Computed values

With HSE06@PBE, we obtain for Mg₄S₂SeTe (space group P3m1) (-1.5% (0001) biaxial strain) a theoretical smallest direct gap of 1.952 eV.
With HSE06 hybrid DFT, we obtain for In₂SeS (space group P-3m1) (-1.5% (0001) biaxial strain) a theoretical smallest direct gap of 1.492 eV.
Calculations on KTaO3 (space group Pm-3m) (-2% biaxial strain in the (001) plane) with r2SCAN meta-GGA yield a theoretical smallest direct gap of 3.264 eV. In experiments on unstrained KTaO3 (Pm-3m), the smallest direct gap is 4.35 eV (single crystal, spectroscopic ellipsometry).
Calculations on marcasite FeS₂ (space group Pnnm) (+2% (001) biaxial strain) with HSE06 hybrid DFT yield a theoretical smallest direct gap of 2.640 eV.
With DFT (PBEsol), we obtain for Mg₂SnSiN₄ (space group C2) a theoretical smallest direct gap of 2.277 eV.
With PBE0, we obtain for InGaN2 (space group P3m1) (+1.5% biaxial strain in the (11-20) plane) a theoretical smallest direct gap of 1.633 eV. Experimentally, In0.5Ga0.5N (alloy, wurtzite, P63mc) has a band gap of 1.75 eV (film, 295 K, optical absorption).
With HSE06@PBE, we obtain for BaNCSCl (space group P2₁/m) (-1.5% axial strain in the [010] direction) a theoretical smallest direct gap of 5.314 eV.
Calculations on Y₂SiWO₈ (space group I-4) (+1% axial strain in the [001] direction) with HSE06@PBE yield a theoretical smallest direct gap of 4.871 eV.
Calculations on ferroelectric LiTaO₃ (-1% axial strain in the [11-20] direction) with DFT (PBEsol) yield a theoretical smallest direct gap of 3.711 eV. When unstrained LiTaO3 (R3c) is measured, the smallest direct gap is 4.9 eV (298 K).
With PW91, we obtain for Ga₂AlAs₃ (space group Cm) a theoretical smallest direct gap of 0.564 eV.
With HSE06@PBE, we obtain for MgZnSi₂As₄ (space group I-4) (-2.4% axial strain in the [110] direction) a theoretical smallest direct gap of 1.855 eV.
Calculations on WSSe (space group P-3m1) (+3% biaxial strain in the (0001) plane) with revPBE yield a theoretical smallest direct gap of 1.402 eV. When WSSe (alloy, P63/mmc) is measured, the optical gap is 1.77 eV (1 layer, micro-photoluminescence peak).